Computed values

Calculations on MgCu2-type SrAl2 (Fd-3m) with SevenNet-l3i5 (machine-learned potential) yield a longitudinal wave speed cL in a polycrystal of 4.844 km s⁻¹, a transverse wave speed cT in a polycrystalline solid of 2.563 km s⁻¹ and an elastic-constant Debye temperature TD of 297.0 K. Calculations on In3Ga2AlP6 (C222) with DFT-PBEsol yield a computed band gap of 1.15 eV. Calculations on NbMo3N4 (C2/m) (ε_biax = -1% in the (010) plane) with DFT-PBE yield a cell volume per atom of 10.1 Å^3/atom. With DFT-r2SCAN, we obtain for Li3Ti2VO6 (C2/m) a net magnetic moment μ of 0.00 μB/atom. With DFT-r2SCAN, we obtain for InAuO (Cmme) (at 9 GPa) a cell volume per atom of 17.4 Å^3/atom. With SevenNet-0 (machine-learned potential), we obtain for SrHfNi2Sb2 (R3m) (remark: without LO-TO splitting) a highest phonon wavenumber at q = 0 (without LO–TO splitting) of 227 1/cm. With PBE+D3(BJ), we obtain for CaSnF4 (P4/nmm) a cell volume per atom of 15.2 Å^3/atom. With PBEsol+U, we obtain for ordered Hg0.5Zn0.5Te (P-4m2) a Hill-averaged shear modulus GH of 18.21 GPa, an aggregate Young's modulus Y (VRH) of 48.28 GPa, a C11 of 74.60 GPa, a C12 of 25.06 GPa and a C13 of 38.55 GPa. With PET-OMat-S (machine-learned potential), we obtain for SnSi2Ge3 (I-4m2) (ε_biax = -0.75% in the (001) plane) (remark: without LO-TO splitting) a highest phonon wavenumber at q = 0 (without LO–TO splitting) of 375 1/cm. Calculations on ordered IrPtGe0.5Si1.5 (Pm) (+1% [100] uniaxial strain) with DFT-PBEsol yield a DOS near EF (about ±0.2 eV) of 0.146 states/eV per atom, an elastic strain energy of 1.407 meV per atom and a σ_uniaxial (tensile > 0) of 3.191 GPa. When ScPt (Pm-3m) is measured, the volume is 17.48 Å³/atom (diffraction). With rev-vdW-DF2, we obtain for B2 ScPt (Pm-3m) a cell volume per atom of 17.6 Å^3/atom. Calculations on FeRu (P4/mmm) (+1% [100] uniaxial strain) with DFT-PBEsol (remark: doubtful) yield a DOS near EF (about ±0.2 eV) of 1.346 states/eV per atom, a Fermi-surface average of vF of 4.438 10⁵ m/s, an elastic strain energy of 1.655 meV per atom and a σ_uniaxial (tensile > 0) of 4.855 GPa. With MACE-MPA-0 (machine-learned potential), we obtain for ordered Sr0.5Ca0.5RuO3 (P4/mmm) (at 8 GPa) a cell volume per atom of 11.9 Å^3/atom. Calculations on Sb2Hf2O7 (Fd-3m) with DFT-r2SCAN yield an electron effective mass of 0.49 mₑ. Calculations on KMoIn2F6 (Fm-3m) with mBJ yield a net magnetic moment μ of 0.30 μB/atom. Calculations on AlBP2 (P3m1) with DFT-PBE yield a computed minimum direct energy gap of 1.203 eV. Calculations on MnFe3Ge8 (C222) (-1% [010] uniaxial strain) with DFT (LDA) yield a cell volume per atom of 13.3 Å^3/atom. Calculations on CsCrP2Se7 (C2) (+1% [100] uniaxial strain) with MACE-MPA-0 (machine-learned potential) yield a cell volume per atom of 31.4 Å^3/atom. With PBE+D3(BJ), we obtain for MoSeTe (P63mc) (ε_biax = +1% in the (0001) plane) a cell length a of 3.420 Å, a c lattice constant of 13.11 Å, a density of 7.564 g/cc, a mean nearest-neighbour distance of 2.603 Å, a shortest Te–neighbor distance in the first coordination shell of 2.716 Å and a maximum distance from Te to its first-shell neighbors of 2.716 Å. Calculations on Pt2AlCu9 (P4/mmm) with DFT-PBEsol yield a cell volume per atom of 12.3 Å^3/atom. Calculations on Ca3BN2Br3 (R32) (ε_biax = +1% in the (0001) plane) with DFT-r2SCAN yield a cell volume per atom of 25.1 Å^3/atom. With DFT-PBE, we obtain for RuNiGe2 (P4/mmm) (+3% (001) biaxial strain, out-of-plane dimension fixed) (remark: without LO-TO splitting) a highest phonon wavenumber at q = 0 (without LO–TO splitting) of 225 1/cm. With DFT (LDA), we obtain for AgCu2N (P4/mmm) (remark: doubtful: it includes the strain energy of another functional's geometry) a formation enthalpy of 0.33 eV atom⁻¹. With DFT-r2SCAN, we obtain for CsMnI3 (P63/mmc) (+3% biaxial strain in the (0001) plane, other dimensions held) a net magnetic moment μ of 0.00 μB/atom.